With DFT (r2SCAN), we obtain for PdK₃H₃ (No. 136) a volume of 21 Å³ per atom. As measured, it has a volume of 21.54 Å³/atom (diffraction).

With DFT (r2SCAN), we obtain for BiMg₁₅ (No. 187) a states at the Fermi level per eV per atom of its element (Bi 6s) of 0.010 and a states at the Fermi level per eV per atom of its element (Bi 6p) of 0.41.